Computed values

formula  symmetry  system  experimental value  functional  remark  volume per atom [A^3/atom]
AuIO2Sr2  R-3m, no. 166  -  -  vdW-DF2  -  26.7
Cr8AlIn  P-1  -  -  HISS  not the ground state; doubtful  12.2
Ni3W  P63/mmc, no. 194  -  -  DFT-PBEsol  -  11.5
RhY  P21/m, no. 11  -  RhY (Pm-3m): volume = 19.77 Å³/atom (diffraction)  HSE12+SOC  -  20.8
C4SiTaZr2  P3m1, no. 156  +1.5% equibiaxial strain in (11-20)  -  DFT-HSE06  -  14.4
MoNiW2  P4/mmm, no. 123  -  -  DFT-HSE06  -  14.3
AgZn2  P-3m1, no. 164  -  -  DFT-PBEsol  -  15.0
AlCu2GaI8  C2, no. 5  -  -  BEEF-vdW  -  41.1